Computed values

orthorhombic Al$_{2}$AsSb [No. 25] was studied in DFT (r2SCAN), where its mean atomic volume equals 26.0 Å³/atom.
In the lab, WS2 (3R, R3m) at ambient pressure shows an optical gap of 2.07 eV. Within TPSS, 3R-tungsten disulphide (at 1 gigapascals) is found to have a calculated band gap of 0.82 eV.
Within DFT-PBEsol, CuPt2O3 [I4/mmm] is found to have a calculated band gap of 0.00 eV.
trigonal AlAs$_{2}$Ga$_{2}$N [No. 156] (-1.5% equibiaxial strain in (0001)) was studied in DFT-PBE, where its N(E) within ~0.2 eV of E$_{F}$ equals 0.105 states/eV per atom, its energy relative to the unstrained structure equals 4.499 meV/atom and its half-trace of the in-plane stress tensor (compression negative) equals -2.342 GPa.
Within DFT-PBE, trigonal Ge$_{7}$Pb [No. 156] (+1.2% uniaxial deformation along [1$\bar{1}$00]) is found to have a N(E) within ~0.2 eV of E$_{F}$ of 0.146 states/eV per atom and an applied uniaxial stress (σ > 0 for tension) of 0.987 GPa.
α-hafnium metal (-0.75% equibiaxial strain in (10$\bar{1}$0)) was studied in DFT-PBE, where its lowest q = 0 optical phonon frequency ν$_{opt}$ (minus sign if imaginary) equals 75.22 cm-1.
Within DFT-PBE, tetragonal Ba$_{2}$HfO$_{6}$Pb [No. 123] (+1.5% uniaxial deformation along [100]) is found to have an energy relative to the unstrained structure of 2.200 meV/atom and an applied uniaxial stress (σ > 0 for tension) of 3.099 GPa.
tetragonal AuNa$_{4}$Tl$_{3}$ [No. 115] was studied in DFT-PBEsol (remark: doubtful: it relaxed to a cell whose proportions differ from the given one's by over 8%), where its lowest q = 0 optical phonon frequency ν$_{opt}$ (minus sign if imaginary) equals 30.32 cm-1.
rhombohedral FeNaO$_{6}$Sc$_{2}$ [No. 148] was studied in DFT-PBEsol, where its formation energy equals -2.39 eV/atom.
As measured, SiC (α, P63mc) has a band gap of 3.03 eV (0 K, indirect). tetragonal carborundum [No. 119] was studied in PBE+D3(BJ)-ATM, where its calculated band gap equals 0.00 eV.
trigonal C$_{3}$MoNbW [No. 156] was studied in DFT-PBE, where its N(E) within ~0.4 eV of E$_{F}$ equals 0.379 states/eV per atom.
monoclinic La$_{2}$NbO$_{8}$Ta [No. 3] was studied in MACE-MPA-0+D3(BJ) (machine-learned potential), where its shear modulus (VRH average) equals 57.79 GPa, its Hill-averaged Young's modulus equals 152.3 GPa, its Voigt-Reuss-Hill Poisson ratio ν$_{VRH}$ equals 0.317, its polycrystalline longitudinal sound velocity equals 5.631 km/s, its transverse wave speed c$_{T}$ in a polycrystalline solid equals 2.913 km/s and its Debye temperature derived from elastic moduli equals 404.7 K.
δ-tungsten mononitride was studied in DFT-PBE (remark: doubtful: it includes the strain energy of another functional's geometry), where its ΔE relative to the WZ phase equals -0.36 meV/atom.
Within PET-MAD-S 1.6 (machine-learned potential), MoSi2-type CuHf$_{2}$ (+2.4% uniaxial deformation along [001]) is found to have a lowest q = 0 optical phonon frequency ν$_{opt}$ (minus sign if imaginary) of 123.2 cm-1.
Within HSEsol, trigonal CdS$_{2}$Zn [No. 156] (-3% equibiaxial strain in (0001)) is found to have a calculated lowest direct bandgap of 2.093 eV.
tetragonal AlInO$_{3}$ [No. 140] was studied in DFT-PBE, where its lowest q = 0 optical phonon frequency ν$_{opt}$ (minus sign if imaginary) equals -261.9 cm-1.
Within DFT (r2SCAN), tetragonal CGe$_{3}$ [No. 115] is found to have a mean atomic volume of 16.9 Å³/atom.
Within MACE-MPA-0 (machine-learned potential), rhombohedral C$_{2}$SiTa [No. 160] (remark: without LO-TO splitting) is found to have a highest Γ-point phonon frequency of 645 cm-1.
monoclinic As$_{2}$Cl$_{2}$InTa [No. 6] (-1.6% equibiaxial strain in (001)) was studied in PBE+D3(BJ), where its mean atomic volume equals 25.0 Å³/atom.
hexagonal Ag$_{9}$Bi$_{2}$In [No. 187] was studied in DFT-PBE, where its mass density equals 9.848 g cm⁻³, its mean NN distance equals 2.946 angstrom, its cell length a equals 3.206 angstrom, its cell parameter along the c axis equals 28.49 angstrom and its average Bi-site bond length (12 nearest neighbors) equals 3.210 angstrom.
Within DFT-PBEsol, Zn2InGaO5 [P63/mmc] (-1.5% biaxial strain in the (0001) plane) is found to have an energy relative to the unstrained structure of 4.775 meV/atom and a half-trace of the in-plane stress tensor (compression negative) of -4.232 GPa.
In the lab, unstrained BRe3 (Cmcm) shows a volume of 12.21 Å³/atom (diffraction). Within PET-OMat-S (machine-learned potential), orthorhombic BRe$_{3}$ [No. 63] (+1% uniaxial deformation along [100]) is found to have a mean atomic volume of 12.6 Å³/atom.
trigonal Ca$_{3}$SeSi [No. 156] was studied in HSE06+D3(BJ)-ATM, where its calculated band gap equals 1.45 eV.
orthorhombic NiPtS$_{2}$ [No. 47] (-1.5% equibiaxial strain in (001)) was studied in DFT-PBEsol (remark: doubtful), where its Fermi-surface average of v$_{F}$ equals 2.803 10⁵ m/s.